First-principles data

tetragonal Ba3Lu2O7 (#139) was studied in DFT (PBEsol), where its V/N equals 16.3 Å³/atom.

Within HSE06 hybrid DFT, trigonal MgCdSnS3 (#156) (under biaxial strain of +1% in the (11-20) plane) is found to have an a-axis length of 3.902 Å, a cell length c of 9.700 Å, a ρ_calc of 4.608 g/cm³, an average nearest-neighbor distance of 2.715 Å, a shortest Mg–neighbor distance in the first coordination shell of 2.643 Å and a maximum distance from Mg to its first-shell neighbors of 2.704 Å.

Within optPBE-vdW, LiSnP (P63mc) is found to have a V/N of 22.0 Å³/atom.

Within DFT (PBEsol), hexagonal KBeSb (#194) (remark: doubtful) is found to have a total (electronic + ionic) dielectric constant of 10.6.

Within r²SCAN+rVV10, NbRhCu4 (F-43m) (at 6 GPa) is found to have an electronic density of states near the Fermi level (within about 0.2 eV) of 0.288 states/eV per atom.

Within DFT (PBEsol), Ta4Nb5 (P-3m1) (on the lattice of Ta4W5) is found to have a phonon-induced electrical resistivity parallel to the basal plane at 300 K of 14.77 μΩ-cm, a c-axis resistivity due to electron-phonon scattering at 300 K of 15.37 μΩ-cm, a λ_ep of 0.997 and an electron MFP at 300 K of 3.337 nm.

tetragonal SrZrPd2 (#123) (under biaxial strain of -1.5% in the (001) plane) was studied in r2SCAN meta-GGA (remark: doubtful: the k-mesh, or the interpolation on it, may be too coarse), where its V/N equals 21.7 Å³/atom.

Within r²SCAN+rVV10, monoclinic TiGeS2Se2 (#12) (same cell size and shape as SiGeS2Se2) is found to have a wavenumber of the lowest-lying optical phonon at the Brillouin zone centre (negative if imaginary) of 35.82 cm^-1.

L12 Pt3Ag (#221) (+1% uniaxial strain parallel to [110]) was studied in DFT (PBEsol) (remark: doubtful), where its electronic density of states near the Fermi level (within about 0.2 eV) equals 0.916 states/eV per atom.

Experimentally, SrMnGe (P4/nmm) has a volume of 24.26 Å³/atom (diffraction). Within PET-OMat-S (machine-learned potential), tetragonal SrMnGe (#129) is found to have a V/N of 24.4 Å³/atom.

CdMg6S7 (R3m) was studied in OFR2, where its average electron effective mass equals 0.29 m₀.

Within rMS-RPBEl, cubic Ta3Cr (#223) is found to have a magnetization M of 0.44 μB per atom.

As measured, MgO2 (Pa-3) has an optical gap of 4.41 eV (nanostructure, UV-Vis absorption). Within evGW0@PBEsol, pyrite-type magnesium peroxide ((001) in-plane biaxial strain of -3%, no out-of-plane cell relaxation) is found to have a calculated band gap E_g of 8.19 eV.

In the lab, YCuO2 (P63/mmc) shows a = 3.522, c = 11.42 Å (powder). 2H-YCuO2 (P63/mmc) was studied in r2SCAN meta-GGA, where its a-axis length equals 3.533 Å, its cell length c equals 11.33 Å, its ρ_calc equals 5.002 g/cm³, its average nearest-neighbor distance equals 1.927 Å, its shortest Y–neighbor distance in the first coordination shell equals 2.283 Å and its maximum distance from Y to its first-shell neighbors equals 2.283 Å.

Within TM, CaMg3H4As4 (P2) is found to have a calculated band gap E_g of 0.98 eV.

In experiments on BaCu2Se2 (Pnma), the volume is 21.78 Å³/atom (diffraction). Within DFT-LDA, trigonal BaCu2Se2 (#164) is found to have a V/N of 21.2 Å³/atom.

tetragonal InSc2N3 (#119) was studied in DFT (PBEsol), where its wavenumber of the lowest-lying optical phonon at the Brillouin zone centre (negative if imaginary) equals 123.7 cm^-1, its orientation-averaged phonon thermal conductivity at 300 K equals 42.13 W/(m K), its in-plane (⊥ c) lattice thermal conductivity at 300 K equals 52.46 W/(m K) and its κ_l,avg (300 K, no isotope scattering) equals 42.25 W/(m K).

Within PBEsol+DMFT, tetragonal VPdNi2Ge2 (#99) (at 15 GPa) is found to have a calculated band gap E_g of 0.00 eV.

Within r2SCAN meta-GGA, Cs2Rb2AuI2Cl (P2/m) is found to have a V/N of 48.5 Å³/atom.

Cs2SeI4 (I4/mmm) was studied in r²SCAN+D4, where its E_f equals -1.21 eV atom⁻¹.

Within SOGGA, cubic TiIr2Al (#225) (same cell size and shape as TiCo2Al) is found to have a wavenumber of the lowest-lying optical phonon at the Brillouin zone centre (negative if imaginary) of 154.7 cm^-1.

Within MACE-MPA-0 (machine-learned potential), orthorhombic AuPdSn (#44) is found to have an E_f of -0.23 eV atom⁻¹.

Within HSE06 hybrid DFT, cubic LiRbKAs (#216) is found to have a calculated minimum direct band gap of 0.671 eV.

Within r2SCAN meta-GGA, cubic Ti6Ga2C (#225) (remark: doubtful) is found to have an E_f of -0.53 eV atom⁻¹.

trigonal Zr3S5Te (#156) was studied in r²SCAN+rVV10, where its wavenumber of the lowest-lying optical phonon at the Brillouin zone centre (negative if imaginary) equals 21.99 cm^-1.

trigonal In3NAs2 (#156) was studied in revTPSS, where its electronic density of states near the Fermi level (within about 0.2 eV) equals 0.133 states/eV per atom.

monoclinic Li2Sc2Se3Te (#5) was studied in HSE06 hybrid DFT, where its calculated band gap E_g equals 2.85 eV.

rhombohedral YZr2 (#166) was studied in HISS+SOC, where its V/N equals 26.7 Å³/atom.

cubic IrGa2 (#225) was studied in N12, where its wavenumber of the lowest-lying optical phonon at the Brillouin zone centre (negative if imaginary) equals 173.2 cm^-1.

cubic CsRbKSb (#216) was studied in PET-MAD-S 1.6+D3(BJ) (machine-learned potential), where its V/N equals 40.3 Å³/atom.

cubic ZrVW4 (#216) was studied in r2SCAN meta-GGA, where its λ_ep equals 0.357 and its electron MFP at 300 K equals 8.034 nm.

orthorhombic vanadium dioxide (#58) (same cell size and shape as MnO2) was studied in r²SCAN+SOC, where its magnetization M equals 0.33 μB per atom.